Pb₅S₂SeTe₂ in #107 was studied in PET-MAD-S 1.6 (machine-learned potential), where its mean atomic volume equals 31.3 Å³ per atom.

Within r2SCAN, MoZn₂ in #63 is found to have an enthalpy of formation of 0.13 eV/atom.

MgHg3S2Se2 in R3m (on the lattice of MgPb3S2Se2) was studied in r2SCAN, where its avg. NN distance r_NN equals 2.514 Å and its avg. NN distance at the Hg site (6 neighbors) equals 3.066 Å.

Within PBEsol, ZrPdSn in Pnma is found to have a mean atomic volume of 19.2 Å³ per atom. Experimentally, ZrPdSn (F-43m) has a volume of 21.05 Å³/atom (diffraction).

Within TASK, Ge₂H₁₂B₂N₂ in #14 is found to have a computed E_g (direct) of 5.627 eV.

RbNbI₅Cl in #1 was studied in M05-2X, where its computed electronic band gap equals 3.71 eV.

Within LDA, orthorhombic SrCuO₂ is found to have a mean density of states in a window of roughly ±0.2 eV centred on E_F of 0.765 states/eV per atom and a largest atomic spin magnetic moment of 0.000 Bohr magnetons.

LaZrN₂ in #166 (+0.75% biaxial strain in the (0001) plane) was studied in PET-MAD-S 1.6 (machine-learned potential), where its strain energy equals 1.424 meV/atom and its avg. in-plane stress (+ = tension) equals 2.067 GPa.

Within GLLB-SC, CHCl₃ in #173 (at 3 GPa) is found to have a directional harmonic mean hole mass ⟨1/m_h*⟩⁻¹ of 3.281 m0.

Within TM, L10 FePt in P4/mmm (+4.5% shear strain between [110] and [001]) is found to have a magnetic moment of 1.64 Bohr magnetons per atom. As measured, unstrained FePt (P4/mmm) has a net moment of 1.7 μB/atom.

Within r2SCAN, Sr₂LuFeO₆ in #225 (-2% biaxial strain in the (001) plane) (remark: not the ground state) is found to have a computed electronic band gap of 0.68 eV.

Within PET-OMAD-S (machine-learned potential), La4PtSe3 in Cmmm is found to have a mean atomic volume of 27.4 Å³ per atom.

CdCuGe₂P₃As in #1 was studied in MACE-MPA-0 (machine-learned potential), where its softest optical mode frequency at q = 0 (negative if unstable) equals 58.72 cm⁻¹.

Within PET-OMat-S (machine-learned potential), Sc₂MnNi₃ in #65 is found to have an enthalpy of formation of -0.34 eV/atom.

Nb5Se2 in I4/mmm was studied in LDA (remark: doubtful: it includes the strain energy of another functional's geometry), where its enthalpy of formation equals -0.45 eV/atom.

Within HSE06, Cs₂HAuI₆ in #139 is found to have a computed E_g (direct) of 1.699 eV.

Within PBEsol, Mn₂InN in #194 (remark: not the ground state; without LO-TO splitting) is found to have an ω_max(Γ) of 490 cm⁻¹.

Within r2SCAN, Hf₃Co₂Ag₃ in #189 is found to have a mean atomic volume of 16.9 Å³ per atom.

Na₂AuCoO₄ in #6 (-2% biaxial strain in the (100) plane) was studied in PBEsol (remark: doubtful), where its m_e* equals 9.17 m0.

Ti₂PBi in #194 was studied in PBEsol, where its enthalpy of formation equals -0.84 eV/atom.

VRh in #65 (-1% biaxial strain in the (001) plane) was studied in PBEsol, where its mean density of states in a window of roughly ±0.2 eV centred on E_F equals 0.793 states/eV per atom, its average electron speed at the Fermi level equals 2.721 10⁵ m/s, its strain energy equals 3.958 meV/atom and its avg. in-plane stress (+ = tension) equals -4.969 GPa.

Within PBEsol, CsReF₆ in #148 is found to have a unit-cell edge length a of 8.018 Å, a cell parameter along the c axis of 8.005 Å, a ρ_calc of 4.841 g/cm3 and an avg. NN distance r_NN of 2.044 Å. In the lab, it shows a = 7.853 Å (single crystal, 293 K, single-crystal XRD).

Within r2SCAN, Mg2Si in Pnma (at 12 GPa) is found to have a longest center-to-vertex distance in the Si coordination polyhedron of 2.899 Å and a relative volume change of -13.80 %.

VMoCo₈ in #83 was studied in r2SCAN+rVV10 (remark: doubtful), where its computed electronic band gap equals 0.00 eV.

Ti3Ru in Pm-3n was studied in PBEsol, where its enthalpy of formation equals -0.28 eV/atom.

Within HSE06, Li₂AgAsSeS₃ in #8 (-2.4% biaxial strain in the (100) plane) is found to have a mean atomic volume of 21.1 Å³ per atom.

MnFe3PtPd in Pmm2 was studied in TM (remark: doubtful: the cells may be in different spin or electronic states, so their differences needn't come from the stated change), where its mean density of states in a window of roughly ±0.2 eV centred on E_F equals 0.838 states/eV per atom, its spin polarization ratio near the Fermi energy equals -34.80 % and its largest atomic spin magnetic moment equals 3.134 Bohr magnetons.

L10 AuCu in P4/mmm (-4.5% biaxial strain in the (100) plane) was studied in EAM (force field), where its strain energy equals 45.05 meV/atom and its avg. in-plane stress (+ = tension) equals -8.906 GPa.

Zn₅In₂S₈ in #119 (+1.6% uniaxial strain along [110]) was studied in PBEsol0, where its computed electronic band gap equals 3.14 eV. In the lab, unstrained Zn5In2S8 (P3m1) shows a band gap of 2.88 eV (powder, diffuse reflectance).

Within SCAN+rVV10, Mn₂IrCo₂PdAl₂ in #74 is found to have a mean density of states in a window of roughly ±0.4 eV centred on E_F of 0.414 states/eV per atom, a spin polarization ratio near the Fermi energy of 23.31 % and a largest atomic spin magnetic moment of 3.490 Bohr magnetons.

CuRhF₆ in #147 was studied in r2SCAN (remark: doubtful: the run may have ended in a false, metastable or unconverged electronic or spin state), where its magnetic moment equals 0.17 Bohr magnetons per atom.

Within SevenNet-l3i5 (machine-learned potential), Ba6TiO8 in Fm-3m is found to have a polycrystalline longitudinal sound velocity of 4.863 km/s, a S-wave velocity of the polycrystalline material of 2.741 km/s and a Debye temperature Θ_D from the average sound velocity of 329.0 K.